DFT results

Formula, Space group, System, Functional, Remark, ω_max(Γ) [cm^-1], experiment
MgSiN2, R3m, -, r2SCAN, without LO-TO splitting, 1064, "MgSiN2 (wurtzite-derived orthorhombic, Pna21): highest zone-centre phonon 1026 cm⁻¹ (powder, Raman)"
hafnium oxide (HfO₂), -, "freestanding sheet, in-plane ε_xx = ε_yy = +2.4%", PBE, without LO-TO splitting, 520, -
CdZnO₂, P3m1, +0.75% isotropic strain within the (0001) plane, PET-OMat-S (machine-learned potential), without LO-TO splitting, 503, -
sodium hexafluoroantimonate (NaSbF₆), Fm-3m, -, PBEsol, doubtful; without LO-TO splitting, 628, -
Al2AsP, P3m1, -1.5% biaxial strain in the (10-10) plane, PBE, without LO-TO splitting, 418, -
Ge₃Si, P-6m2, [0001] axis strained uniaxially by +3%, GFN1-xTB (tight binding), without LO-TO splitting, 322, -
AlB6As7, Fmm2, -, GFN1-xTB (tight binding), without LO-TO splitting, 848, -
GaInPSb, R3m, -, PBEsol, without LO-TO splitting, 330, -
wurtzite CdS, P63mc, -, r2SCAN, without LO-TO splitting, 297, "CdS (F-43m): highest zone-centre phonon 246 cm⁻¹ (film, 4.1 nm, 100 K, in situ resonant Raman)"
NaAlSi, P4/nmm, +2.25% biaxial strain in the (001) plane, LDA, without LO-TO splitting, 389, -
Mg₃Sn₂O₅, Immm, -, MACE-MPA-0 (machine-learned potential), without LO-TO splitting, 520, -
TiZr₂O₆, Immm, under 1.5 GPa, rigid-ion Morse (force field), without LO-TO splitting, 867, -
Pb₂Bi₂Te₅, P-3m1, -, LDA, without LO-TO splitting, 140, -
ScAg2, I4/mmm, +0.5% uniaxial strain along [110], PBE, without LO-TO splitting, 203, -
B2 TiRu, Pm-3m, -1.6% isotropic strain within the (001) plane, PBE, without LO-TO splitting, 232, -
anatase titanium dioxide, -, -1% isotropic strain within the (001) plane, r2SCAN+D3(BJ), without LO-TO splitting, 660, "unstrained TiO2 (anatase, I41/amd): highest zone-centre phonon 639 cm⁻¹ (powder, Raman)"
Ga₂AlPAs₂, P3m1, "(11-20)-plane biaxial strain: +1.5%, cell clamped out of plane", PBEsol, without LO-TO splitting, 398, -
rock-salt TiN, Fm-3m, "+2.25% biaxial strain in the (001) plane, other dimensions held", GFN1-xTB (tight binding), without LO-TO splitting, 284, -
SiGe, R3m, +2.4% isotropic strain within the (0001) plane, GFN1-xTB (tight binding), without LO-TO splitting, 371, "Si0.5Ge0.5 (diamond-type random alloy, Fd-3m): highest zone-centre phonon 490 cm⁻¹ (film, 300 K, Raman scattering)"
HgZnSTe, P3m1, -, Stillinger-Weber (force field), without LO-TO splitting, 400, -
Zr2CSi, R-3m, -, PET-OMat-S (machine-learned potential), without LO-TO splitting, 546, -
GaAl₂As₂Sb, P3m1, -, PET-OMat-S (machine-learned potential), without LO-TO splitting, 352, -
Bi2GaInO6, P-6m2, -, SevenNet-0+D3(BJ) (machine-learned potential), without LO-TO splitting, 609, -
1T-TiS2, P-3m1, +2% biaxial strain in the (0001) plane, LDA, without LO-TO splitting, 373, -
molybdenum ditelluride (MoTe₂), -, "freestanding sheet, uniaxially strained by +4.8% along a shortest lattice vector, transverse dimensions unchanged", PBE, without LO-TO splitting, 273, -
ScGaIn2N4, P-42m, -, PBEsol, without LO-TO splitting, 628, -
B1 indium arsenide, -, -, GFN1-xTB (tight binding), without LO-TO splitting, 207, "InAs (zinc blende, F-43m): highest zone-centre phonon 218.7 cm⁻¹ (300 K, micro-Raman backscattering)"
In₃AlSbAs₃, P3m1, -, PBEsol, without LO-TO splitting, 298, -
Al₄TeSe₂S, P3m1, -, MACE-MPA-0+D3(BJ) (machine-learned potential), without LO-TO splitting, 417, -
In₇P₄As₂Sb, Cm, -, GFN1-xTB (tight binding), without LO-TO splitting, 342, -
HZO (HfZrO₄), -, "freestanding sheet, in-plane uniaxial ε = +2%, ⊥ shortest lattice translation, other dimensions kept constant", PBEsol, without LO-TO splitting, 630, -
rock salt yttrium nitride, Fm-3m, -, PET-MAD-S 1.6 (machine-learned potential), without LO-TO splitting, 234, -